DFT results

- ZrAl7 (space group Fm-3m): HSEsol (remark: without LO-TO splitting) top zone-centre optical mode 353 cm-1
- VPt (space group P4/mmm): WC (remark: without LO-TO splitting) top zone-centre optical mode 223 cm-1
- ZrWIr<sub>6</sub> (space group P-6m2, #187): HSE06 hybrid DFT (remark: without LO-TO splitting) top zone-centre optical mode 247 cm-1
- Mn<sub>2</sub>As<sub>3</sub>P<sub>5</sub> (space group P1, #1): PET-OMat-S (machine-learned potential) (remark: without LO-TO splitting) top zone-centre optical mode 444 cm-1
- In2GaAl2P5 (space group I-4m2): GFN1-xTB (tight binding) (remark: without LO-TO splitting) top zone-centre optical mode 386 cm-1
- Ga3BN2As2 (space group Cm): PET-MAD-S 1.6 (machine-learned potential) (remark: without LO-TO splitting) top zone-centre optical mode 777 cm-1
- Nb<sub>4</sub>V<sub>2</sub>CN<sub>5</sub> (space group P3m1, #156): DFT (PBEsol) (remark: without LO-TO splitting) top zone-centre optical mode 749 cm-1
- RhPtIrAl<sub>3</sub> (space group P4mm, #99): DFT (PBEsol) (remark: without LO-TO splitting) top zone-centre optical mode 396 cm-1
- Hf<sub>5</sub>S<sub>3</sub>Se<sub>5</sub>Te<sub>2</sub> (space group P3m1, #156), +1.5% biaxial strain in the (0001) plane: r2SCAN+D3(BJ) (remark: without LO-TO splitting) top zone-centre optical mode 302 cm-1
- GeO<sub>2</sub> (space group Ama2, #40): r2SCAN meta-GGA (remark: without LO-TO splitting) top zone-centre optical mode 958 cm-1 [observed: GeO2 (rutile, P42/mnm): highest zone-centre phonon = 870 cm⁻¹ (single crystal, nonpolarized backscattering Raman)]
- Li<sub>2</sub>SnBr<sub>6</sub> (space group R-3, #148), at 4 GPa: r2SCAN+D3(BJ) (remark: without LO-TO splitting) top zone-centre optical mode 322 cm-1
- V<sub>2</sub>Os (space group P-3m1, #164): HSE06 hybrid DFT (remark: without LO-TO splitting) top zone-centre optical mode 313 cm-1
- Zn<sub>2</sub>Si (space group P-3m1, #164): MACE-MPA-0 (machine-learned potential) (remark: doubtful: it relaxed to a cell whose proportions differ from the given one's by over 8%; without LO-TO splitting) top zone-centre optical mode 123 cm-1
- MgPb<sub>2</sub>Zn<sub>2</sub>Se<sub>5</sub> (space group I-4m2, #119): DFT (PBEsol) (remark: without LO-TO splitting) top zone-centre optical mode 304 cm-1
- Mg<sub>2</sub>PbGeP<sub>4</sub> (space group I-4, #82), on the lattice of Mg2PbGeAs4: MACE-MPA-0 (machine-learned potential) (remark: without LO-TO splitting) top zone-centre optical mode 275 cm-1
- SrCaNBr (space group P-3m1, #164): DFT (PBEsol) (remark: without LO-TO splitting) top zone-centre optical mode 464 cm-1
- Ga<sub>3</sub>AlAs<sub>4</sub> (space group R3m, #160): PET-OMAD-S+D3(BJ) (machine-learned potential) (remark: without LO-TO splitting) top zone-centre optical mode 373 cm-1
- Sn<sub>2</sub>GeSi<sub>5</sub> (space group P3m1, #156), +0.8% biaxial strain in the (0001) plane: DFT (PBEsol) (remark: without LO-TO splitting) top zone-centre optical mode 448 cm-1
- Li2CdSiSe4 (space group I-4): r2SCAN+D3(BJ) (remark: without LO-TO splitting) top zone-centre optical mode 417 cm-1
- ZrTiTe<sub>4</sub> (space group P2/m, #10), +1.2% biaxial strain in the (100) plane: r2SCAN+D3(BJ) (remark: without LO-TO splitting) top zone-centre optical mode 244 cm-1
- KBaBO<sub>3</sub> (space group C2/m, #12): r2SCAN meta-GGA (remark: without LO-TO splitting) top zone-centre optical mode 1245 cm-1
- RhPt (space group P4/mmm, #123): r2SCAN meta-GGA (remark: without LO-TO splitting) top zone-centre optical mode 218 cm-1
- Cd2Pb2STe3 (space group P3m1): r2SCAN meta-GGA (remark: without LO-TO splitting) top zone-centre optical mode 250 cm-1
- InGaPSb (space group Pmm2, #25), +3% uniaxial strain along [100]: HSE06 hybrid DFT (remark: without LO-TO splitting) top zone-centre optical mode 315 cm-1
- In<sub>2</sub>Ga<sub>2</sub>N<sub>3</sub>Sb (space group R3m, #160), at 16 GPa: r2SCAN meta-GGA (remark: without LO-TO splitting) top zone-centre optical mode 713 cm-1
- Cd<sub>2</sub>Hg<sub>2</sub>ZnS<sub>5</sub> (space group R3m, #160): r2SCAN+D4 (remark: without LO-TO splitting) top zone-centre optical mode 328 cm-1
- LuNbO<sub>4</sub> (space group Cmcm, #63): DFT (PBEsol) (remark: without LO-TO splitting) top zone-centre optical mode 885 cm-1
- ZrS<sub>3</sub> (space group P2<sub>1</sub>/m, #11), +0.75% uniaxial strain along [100]: GFN1-xTB (tight binding) (remark: doubtful: it relaxed to a cell whose proportions differ from the given one's by over 8%; without LO-TO splitting) top zone-centre optical mode 485 cm-1 [observed: unstrained ZrS3 (P21/m): highest zone-centre phonon = 527 cm⁻¹ (298 K, Ag mode, Raman)]
- Cs<sub>2</sub>AgAuTe<sub>2</sub> (space group P-6m2, #187): HSE06 hybrid DFT (remark: without LO-TO splitting) top zone-centre optical mode 137 cm-1
- Co<sub>2</sub>AlGe<sub>2</sub> (space group P-3m1, #164): SevenNet-l3i5 (machine-learned potential) (remark: without LO-TO splitting) top zone-centre optical mode 282 cm-1
- Fe<sub>3</sub>PtCo<sub>2</sub> (space group Cmmm, #65): MACE-MPA-0 (machine-learned potential) (remark: doubtful: it relaxed to a cell whose proportions differ from the given one's by over 8%; without LO-TO splitting) top zone-centre optical mode 231 cm-1
- Hf<sub>2</sub>VS<sub>3</sub>Te<sub>3</sub> (space group P3m1, #156): rVV10 (remark: without LO-TO splitting) top zone-centre optical mode 302 cm-1